Measurements on unstrained Y2SiO5 (C2/c) find an optical gap of 6.69 eV (8 K). r2SCANh gives X2 phase yttrium orthosilicate ((001) plane strained biaxially by -2%) a calculated E_g (direct) of 6.402 eV.
LMBJ predicts that AgHgSI (Pmma) has a calculated E_g (direct) of 2.200 eV.
HSE06 predicts that sodium tetraselenophosphate (Na3PSe4) (Pmn2_1) (with the lattice vectors of Ag3PSe4) has a calculated E_g (direct) of 2.273 eV.
GLLB-SC gives TlLi2BiCl6 (R-3) (at 1 GPa) a calculated E_g (direct) of 5.216 eV.
PBEsol gives LaAuO3 (Ama2) a calculated E_g (direct) of 1.852 eV.
HSE06 predicts that Cs2SnPbSe6 (P1) ((001) plane strained biaxially by +2%) (remark: doubtful: it relaxed to a cell whose proportions differ from the given one's by over 8%) has a calculated E_g (direct) of 1.526 eV, a m_h* (harmonic average over directions) of 2.031 m₀, a strain energy per atom of 1.934 meV/atom and a mean in-plane stress σ_∥ (positive = tensile) of 0.409 GPa.
rev-vdW-DF2 predicts that ordered In0.25Al0.75N (Pm) ((001) plane strained biaxially by +1%) has a calculated E_g (direct) of 2.091 eV.
HSE06+D3 predicts that arsenic monosulfide (AsS) (C2/c) has a calculated E_g (direct) of 2.739 eV.